Task: estimate the HSE result for the (110) face of intermetallic LaSc5Al4 (P4/mmm) (9.5 Å thick).
Answer: theoretical energy band gap 0.00 eV

Q: What does WC give for the (010) surface of Sc3P2 (Pnma) (7.5 Å film)?
A: The theoretical energy band gap is 0.00 eV.

Q: What does HSE06+D3 give for ordered MoSe0.5S1.5 (Pm)?
A: The theoretical energy band gap is 1.50 eV.
In the lab, MoSe0.5S1.5 (alloy, P63/mmc) shows an optical gap of 1.79 eV (1 layer, photoluminescence).

Task: estimate the r²SCAN result for the (010) surface of FrLi2As (Pmmn) (14.1 Å film).
Answer: theoretical energy band gap 0.89 eV

Task: estimate the r²SCAN result for the (11-20) face of SrHOCl (P6_3mc) (10.3 Å thick).
Answer: theoretical energy band gap 4.95 eV

Task: estimate the HSE result for Zn3PbS4 (Pm-3m).
Answer: theoretical energy band gap 0.00 eV

Task: estimate the N12-SX result for the (11-20) surface of K3Cl2I (P-3m1) (9.2 Å film).
Answer: theoretical energy band gap 4.44 eV

Task: estimate the HISS result for the (110) face of intermetallic MgWRh2 (P4/mmm) (6.1 Å thick).
Answer: theoretical energy band gap 0.00 eV

Q: What does r2SCAN+D3(BJ) give for the (10-11) face of intermetallic Cu7Al6 (R-3m) (12.4 Å thick)?
A: The theoretical energy band gap is 0.00 eV.

Q: What does BEEF-vdW give for intermetallic LaZnGa3 (P2_1/m)?
A: The theoretical energy band gap is 0.00 eV.

Task: estimate the DFT-LDA result for the (010) face of magnesium cadmium mercury selenide (Mg2CdHgSe4) (Cm) (4.3 Å thick).
Answer: theoretical energy band gap 2.23 eV

Task: estimate the HSEsol result for intermetallic Fe2CoNi3 (P-3m1).
Answer: theoretical energy band gap 0.00 eV

Task: estimate the HISS+SOC result for Sc8Pt4Cu2ZnCd (P2/m).
Answer: theoretical energy band gap 0.00 eV

Task: estimate the HSE result for aluminum zirconium titanium oxide (Al4Zr2TiO12) (R-3).
Answer: theoretical energy band gap 4.73 eV

Task: estimate the HSE result for the (11-20) face of La4N2O (R-3m) (7.2 Å thick).
Answer: theoretical energy band gap 0.00 eV

Q: What does GGA-PBEsol give for intermetallic W2Cr (I4/mmm)?
A: The theoretical energy band gap is 0.00 eV.

Task: estimate the r²SCAN result for intermetallic Au5Ga2SnPb (Cm).
Answer: theoretical energy band gap 0.00 eV

Task: estimate the HSE result for tungsten osmium sulfide (W3OsS4) (P-1).
Answer: theoretical energy band gap 0.00 eV

Task: estimate the GGA-PBEsol result for a thin film exposing the (100) face of lanthanum tantalum germanide (LaTaGe) (thickness: approx. 8 Å, indexing: ordered cell, substitution: Y for outermost La).
Answer: theoretical energy band gap 0.00 eV

Q: What does DFT-LDA give for a 2D slab of hafnium zirconium titanium selenide (HfZrTi2Se8)?
A: The theoretical energy band gap is 0.00 eV.

Task: estimate the WC result for the (100) surface of Ba3In2Ge2 (Immm) (8.9 Å film).
Answer: theoretical energy band gap 0.00 eV

Task: estimate the HSE result for the (110) face of intermetallic Au2Al (Fm-3m) (8.5 Å thick).
Answer: theoretical energy band gap 0.00 eV
In experiments on bulk Au2Al (phase not stated), the band gap is 0 eV (metallic, no gap).

Q: What does HSE give for the (110) face of sodium aluminum selenide (NaAlSe2) (I-42d) (4.7 Å thick)?
A: The theoretical energy band gap is 3.60 eV.

Q: What does r2SCAN+rVV10 give for a 2D slab of SiSb2Te4 (R-3m) (2 layers thick)?
A: The theoretical energy band gap is 0.36 eV.